DFT results

Calculations on trigonal CaZn₂PSb (P3m1, #156) with PET-MAD-S 1.6 (machine-learned potential) yield a lowest optical-branch frequency at the BZ center (negative for an imaginary mode) of 71.47 1/cm.
With PET-OMat-S (machine-learned potential), we obtain for tetragonal SrTiO3 (I4/mcm) (-0.75% biaxial strain in the (001) plane) a lowest optical-branch frequency at the BZ center (negative for an imaginary mode) of -153.7 1/cm.
Calculations on L12 Ni₃Ge (8 GPa) with AM05 yield a lowest optical-branch frequency at the BZ center (negative for an imaginary mode) of 211.1 1/cm.
Calculations on trigonal ordered Ge₀.₂₅Si₀.₇₅ (P3m1, #156) (uniaxial strain ∥ [0001]: +0.8%) with GFN1-xTB (tight binding) yield a lowest optical-branch frequency at the BZ center (negative for an imaginary mode) of 78.61 1/cm.
With PBE+D3(BJ), we obtain for tetragonal InBN₂ (P4̄m2, #115) (uniaxial strain ∥ [110]: +1.5%) a lowest optical-branch frequency at the BZ center (negative for an imaginary mode) of 242.6 1/cm.
With GFN1-xTB (tight binding), we obtain for rock-salt TiN (Fm-3m) (+2.25% biaxial strain in the (001) plane, other dimensions held) a lowest optical-branch frequency at the BZ center (negative for an imaginary mode) of 235.4 1/cm.
Calculations on β-germanium(IV) nitride (P6₃/m, #176) with PET-MAD-S 1.6 (machine-learned potential) yield a lowest optical-branch frequency at the BZ center (negative for an imaginary mode) of 105.9 1/cm.
With LDA, we obtain for B2 YRh (uniaxial strain ∥ [001]: -1.5%) a lowest optical-branch frequency at the BZ center (negative for an imaginary mode) of 149.9 1/cm.
Calculations on rutile stannic oxide (P4₂/mnm, #136) with PET-OMAD-S+D3(BJ) (machine-learned potential) yield a lowest optical-branch frequency at the BZ center (negative for an imaginary mode) of 33.91 1/cm.
Calculations on trigonal GaAlAsSb (P3m1, #156) (uniaxial strain ∥ [0001]: +1.6%) with LDA yield a lowest optical-branch frequency at the BZ center (negative for an imaginary mode) of 53.73 1/cm.
With GGA-PBE, we obtain for an atomically thin sheet of GeSnS₂Se₂ (biaxial in-plane strain ε = +2.4%) a lowest optical-branch frequency at the BZ center (negative for an imaginary mode) of 75.25 1/cm.
Calculations on monoclinic HfPtS₄ (P2/m, #10) (ε_biax = +1% in the (100) plane) with PET-OMAD-S+D3(BJ) (machine-learned potential) yield a lowest optical-branch frequency at the BZ center (negative for an imaginary mode) of -70.94 1/cm.
Calculations on orthorhombic Ag₅NS₄Cl₂ (Amm2, #38) with GGA-PBEsol yield a lowest optical-branch frequency at the BZ center (negative for an imaginary mode) of 33.88 1/cm.
Calculations on tetragonal ordered W₀.₇₅Mo₀.₂₅O₃ (I4mm, #107) with PET-OMAD-S (machine-learned potential) yield a lowest optical-branch frequency at the BZ center (negative for an imaginary mode) of -161.9 1/cm.
With MACE-MPA-0 (machine-learned potential), we obtain for Cr3AlN (Pm-3m) a lowest optical-branch frequency at the BZ center (negative for an imaginary mode) of 79.78 1/cm.
With GGA-PBEsol, we obtain for α-gallia (R3̄c, #167) (ε_biax = +2.4% in the (0001) plane) a lowest optical-branch frequency at the BZ center (negative for an imaginary mode) of 145.4 1/cm, a mean electronic dielectric constant ε∞ of 4.624, a direction-averaged n(0) of 2.150 and a birefringence n∥ − n⊥ relative to the optic axis of -0.058. Experiment gives Ga2O3 (R-3c) a refractive index of 2.01 (film, 269 nm, at 633 nm, spectroscopic ellipsometry). Experiment gives unstrained Ga2O3 (α, corundum, R-3c) an electronic permittivity of 3.69.
Calculations on trigonal MgHgSeTe (P3m1, #156) (fixed CdHgSeTe cell) with PET-MAD-S 1.6 (machine-learned potential) yield a lowest optical-branch frequency at the BZ center (negative for an imaginary mode) of 30.09 1/cm.
Calculations on an atomically thin sheet of indium(II) sulfide with GGA-PBEsol yield a lowest optical-branch frequency at the BZ center (negative for an imaginary mode) of 44.34 1/cm.
Calculations on cubic ordered Si₀.₁₂₅Ge₀.₈₇₅ (P4̄3m, #215) (ε_biax = +2% in the (110) plane) with r²SCAN yield a lowest optical-branch frequency at the BZ center (negative for an imaginary mode) of 85.74 1/cm.
Calculations on rhombohedral AuInO₂ (R3̄m, #166) with GGA-PBEsol yield a lowest optical-branch frequency at the BZ center (negative for an imaginary mode) of 96.02 1/cm.
Calculations on CaMn2Se4 (Fd-3m) with MACE-MPA-0 (machine-learned potential) yield a lowest optical-branch frequency at the BZ center (negative for an imaginary mode) of 52.27 1/cm.
Calculations on Pb2In (I4/mmm) with GGA-PBEsol yield a lowest optical-branch frequency at the BZ center (negative for an imaginary mode) of 66.39 1/cm.
Calculations on tetragonal Hf₂CrCN₂ (I4/mmm, #139) with MACE-MPA-0 (machine-learned potential) (remark: not the ground state) yield a lowest optical-branch frequency at the BZ center (negative for an imaginary mode) of 98.58 1/cm.
Calculations on MgY2Se4 (P-6m2) with GGA-PBE yield a lowest optical-branch frequency at the BZ center (negative for an imaginary mode) of 32.00 1/cm, a mean electronic dielectric constant ε∞ of 5.565 and a direction-averaged n(0) of 2.359.
With MACE-MPA-0 (machine-learned potential), we obtain for monoclinic ordered Mg₀.₃₇₅Zn₀.₆₂₅Se (Pm, #6) a lowest optical-branch frequency at the BZ center (negative for an imaginary mode) of 50.39 1/cm.
With GGA-PBEsol, we obtain for orthorhombic CoNiAl₂ (Cmmm, #65) a lowest optical-branch frequency at the BZ center (negative for an imaginary mode) of 148.6 1/cm.
With GGA-PBEsol, we obtain for cubic ordered ZnSe₀.₇₅S₀.₂₅ (P4̄3m, #215) a lowest optical-branch frequency at the BZ center (negative for an imaginary mode) of 70.29 1/cm.
Calculations on ferroelectric LN (uniaxial strain ∥ [112̄0]: -1.5%) with GGA-PBE yield a lowest optical-branch frequency at the BZ center (negative for an imaginary mode) of 143.9 1/cm.
Calculations on tetragonal ordered In₀.₅Ga₀.₅N (P4̄m2, #115) (uniaxial [001] strain of +4.5%, laterally clamped) with LDA yield a lowest optical-branch frequency at the BZ center (negative for an imaginary mode) of 143.5 1/cm.
With LDA, we obtain for trigonal In₃P₂As (P3m1, #156) (ε_biax = -1.5% in the (0001) plane) a lowest optical-branch frequency at the BZ center (negative for an imaginary mode) of 41.31 1/cm.
With PET-MAD-S 1.6 (machine-learned potential), we obtain for La3Pt3Sb4 (I-43d) a lowest optical-branch frequency at the BZ center (negative for an imaginary mode) of 40.73 1/cm.
With GGA-PBEsol, we obtain for monoclinic Pb₂ZnO₃ (C2/m, #12) a lowest optical-branch frequency at the BZ center (negative for an imaginary mode) of 41.02 1/cm, a mean electronic dielectric constant ε∞ of 5.783 and a direction-averaged n(0) of 2.405.